Calculated properties

| formula | space group | system | experiment | functional | remark | result |
|---|---|---|---|---|---|---|
| SrPt2ZnIn | I-4m2 | - | - | PET-OMAD-S (machine-learned potential) | - | formation energy -0.63 eV/atom |
| Sc3GaN4 | I4/mmm | at 10 GPa | - | r²SCAN | - | lattice constant a 4.405 Å; lattice constant c 8.725 Å; density 5.112 g/cm³; mean distance to the nearest neighbour 2.172 Å; shortest distance from N to its first shell of neighbours 2.149 Å; longest distance from N to its first shell of neighbours 2.214 Å |
| 2H-MoTe2 | P63/mmc | +1% uniaxial strain along [0001] | unstrained MoTe2 (P63/mmc): smallest direct gap 1.03 eV (room-temperature photoluminescence) | DD-r2SCANH | - | theoretical smallest direct gap 1.386 eV |
| Ba2MgInAu4Zn4 | C2/m | - | - | vdW-DF2 | doubtful: it includes the strain energy of another functional's geometry | formation energy -0.48 eV/atom |
| Be | P6_3/mmc | +1.8% shear strain between [0001] and [11-20] | - | SCAN+rVV10 | - | density of states within about 0.2 eV of the Fermi level 0.063 states/eV per atom; Drude plasma energy (mean over directions) 5.818 eV; resistivity times mean free path, ρλ (mean over directions) 19.34 10⁻¹⁶ Ω m²; energy relative to the unstrained cell 1.433 meV/atom; shear stress 3.243 GPa |
| CuIn2SbSe2 | I-4m2 | on the lattice of CuIn2AsSe2 | - | r²SCAN | without LO-TO splitting | highest zone-center phonon frequency 223 cm-1 |
| NbNi2 | Fd-3m | - | - | SG4 | - | volume 12.5 Å³/atom |
| Ag4Pt2GaSi | P-6m2 | - | - | r²SCAN | - | volume 17.3 Å³/atom |